First-principles data

Q: What does PBEsol0 give for Au2O in Pn-3m?
A: The calculated Eg is 1.95 eV.

Q: What does LDA give for Si3CO8 in C2 ((001) biaxial strain, ε = -1.5%)?
A: The calculated Eg is 5.85 eV.

Task: estimate the GW (G0W0 from LDA) result for rock-salt RbI (pressurized to 1.5 GPa).
Answer: calculated Eg 6.04 eV
As measured, RbI (rocksalt, Fm-3m) at ambient pressure has a band gap of 6.1 eV.

Q: What does HSE06@PBE give for GaAlO3 in R-3c?
A: The calculated Eg is 4.51 eV.
Experimentally, GaAlO3 (alloy, R-3c) has a band gap of 6.45 eV (film, XPS energy-loss onset).